Q: What does DFT-LDA give for trigonal ordered Sn0.5Ge0.25Si0.25 (space group #156)?
A: The density of states N(E) averaged over approximately E_F ± 0.2 eV is 0.169 states/eV per atom.

Task: estimate the MACE-MPA-0 (machine-learned potential) result for Pd2Tl3 (space group P-3m1).
Answer: K_0 54 GPa

Task: estimate the hybrid DFT (HSE06) result for tetragonal LaCuZnGa2 (space group #119).
Answer: lowest ω_opt(Γ) (< 0 if imaginary) 58.17 cm-1

Task: estimate the DFT (PBEsol) result for orthorhombic Sc4Zn3CdSn4 (space group #44) (remark: without LO-TO splitting).
Answer: maximum zone-center phonon frequency (no LO-TO splitting) 225 cm-1

Task: estimate the DFT (r2SCAN) result for cubic Cu4AlSn (space group #216) (remark: doubtful).
Answer: density of states N(E) averaged over approximately E_F ± 0.2 eV 0.266 states/eV per atom

Task: estimate the r²SCAN+rVV10 result for Fe5NiGa2 (space group I4/mmm) (-1% biaxial strain in the (100) plane).
Answer: net spin moment 1.56 μB per atom

Q: What does DFT-LDA give for tetragonal MgPd2Ag (space group #123)?
A: The cell volume per atom is 15.0 Å³/atom.

Q: What does DFT (PBEsol) give for monoclinic FePTe (space group #14)?
A: The lowest ω_opt(Γ) (< 0 if imaginary) is 110.3 cm-1.

Q: What does PET-OMAD-S (machine-learned potential) give for tetragonal SrRh2P2 (space group #139)?
A: The cell volume per atom is 17.9 Å³/atom.

Q: What does PBEsol+D3(BJ) give for cubic BeCd3Se4 (space group #215)?
A: The E_f is -0.51 eV atom⁻¹.

Task: estimate the DFT (PBEsol) result for orthorhombic Au3In4 (space group #65).
Answer: density of states N(E) averaged over approximately E_F ± 0.2 eV 0.354 states/eV per atom

Task: estimate the SCAN result for orthorhombic FeCo3B2 (space group #42).
Answer: density of states N(E) averaged over approximately E_F ± 0.4 eV 0.529 states/eV per atom, spin polarization ratio near the Fermi energy -55.21 % and largest local spin magnetic moment μ_spin 2.721 μ_B

Q: What does r²SCAN+SOC give for orthorhombic HfGaAl (space group #74)?
A: The E_f is -0.49 eV atom⁻¹.

Q: What does r²SCAN-L give for tetragonal SrZnW2O8 (space group #82)?
A: The cell volume per atom is 12.8 Å³/atom.

Q: What does hybrid DFT (HSE06) give for tetragonal ordered MgS0.4Te0.6 (space group #119) (strained +3.6% in shear between [110] and [001])?
A: The calculated direct band gap is 3.080 eV.

Q: What does hybrid DFT (HSE06) give for monoclinic Li2SnPbSe3 (space group #8)?
A: The E_f is -0.85 eV atom⁻¹.

Task: estimate the DFT (r2SCAN) result for triclinic WVZrSnS8 (space group #2).
Answer: density of states N(E) averaged over approximately E_F ± 0.4 eV 0.463 states/eV per atom

Task: estimate the SevenNet-0 (machine-learned potential) result for cubic Sc3Si (space group #221).
Answer: E_f -0.42 eV atom⁻¹

Task: estimate the DFT (r2SCAN) result for tetragonal MoRh2Al (space group #123).
Answer: cell volume per atom 13.8 Å³/atom

Task: estimate the PBEsol+D3 result for rock-salt cadmium monosulfide (under uniaxial strain of -0.5% in the [111] direction).
Answer: energy relative to the unstrained structure 0.150 meV per atom and applied uniaxial stress (σ > 0 for tension) -0.479 GPa

Task: estimate the DFT (r2SCAN) result for trigonal LaNi2As2 (space group #164) (keeping the SrNi2As2 lattice).
Answer: basal-plane resistivity due to electron-phonon scattering at 300 K 22.98 micro-ohm cm, c-axis electron-phonon resistivity at 300 K 27.81 micro-ohm cm, electron-phonon coupling constant λ 0.318 and electron MFP at 300 K 6.663 nm

Task: estimate the hybrid DFT (HSE06) result for rock-salt titanium(III) nitride (biaxial ε_∥ = +2%, (111) plane).
Answer: cell volume per atom 9.6 Å³/atom
In the lab, unstrained TiN (Fm-3m) shows a volume of 9.51 Å³/atom (diffraction).

Q: What does MACE-MPA-0 (machine-learned potential) give for monoclinic YNi (space group #11)?
A: The frequency of the highest optical mode at Γ in the computed cell is 174.1 cm-1.

Q: What does r²SCAN+D3(BJ) give for monoclinic P2Se (space group #11) (+1.5% biaxial strain in (001), no Poisson relaxation)?
A: The lowest ω_opt(Γ) (< 0 if imaginary) is 77.19 cm-1.